Simulation summary

- YCrO4 in I41/amd: optB86b-vdW Cr spin moment 0.74 Bohr magnetons
- Ni3Sn4 in C2/m: revPBE+D3 (remark: D3 may have made this false) K0 112 GPa
- 413 MAX phase AlN3Ti4: PBE (remark: without LO-TO splitting) maximum zone-center phonon frequency (no LO-TO splitting) 595 1/cm [experiment: highest zone-centre phonon = 596 cm⁻¹ (highest Raman-active mode, E1g, Raman spectroscopy)]
- Ba3ClInS4 in I4/mcm: LAK lattice constant a 8.489 Å, cell length c 14.640 Å [experiment: a = 8.361, c = 14.381 Å (296 K, diffraction)]
- tetragonal Si2W: revPBE lattice constant a 3.239 Å, cell length c 7.889 Å [experiment: a = 3.21 Å (MoSi2 type)]
- tetragonal Br5CsPb2 in I4/mcm: r²SCAN+rVV10, at 300 K with vibrations atomic volume 34.7 Å3/atom
- Fe5O12Y3 in Ia-3d: PBE0 Fe spin moment 4.03 Bohr magnetons [experiment: ordered moment = 3.75 μB (garnet, for Fe, octahedral (a) site, polarized neutron diffraction)]
- baryte (BaO4S): LAK C33 117 GPa, C44 5.2 GPa, C66 27.8 GPa
- wurtzite AlN in P63mc: PBEsol theoretical smallest direct gap 4.10 eV [experiment: band gap = 6.2 eV (wurtzite, 298 K)]
- orthorhombic perovskite O3ScSm: optB86b-vdW lattice constant a 5.777 Å, b-axis lattice constant 7.956 Å, cell length c 5.511 Å [experiment: a = 5.762, b = 7.967, c = 5.534 Å (diffraction, on the paper's own axes)]
- TlAsS2 in P21/c: PBE atomic volume 29.0 Å3/atom [experiment: volume = 25.65 Å³/atom (diffraction)]
- β-CrK2O4: HSE06+D3 (remark: without LO-TO splitting) maximum zone-center phonon frequency (no LO-TO splitting) 1012 1/cm
- GdB6 in Pm-3m: HSE06+D3 atomic volume 9.5 Å3/atom [experiment: volume = 9.93 Å³/atom (diffraction)]
- AlCaF6Li (LiCAF): HSEsol theoretical energy band gap 10.20 eV [experiment: optical gap = 11.07 eV (VUV absorption edge at 112 nm)]
- B2 LuPd: vdW-DF-cx formation energy -0.92 eV per atom
- GaNi2V in Fm-3m: optB86b-vdW Ni spin moment 0.00 Bohr magnetons, V spin moment 0.00 Bohr magnetons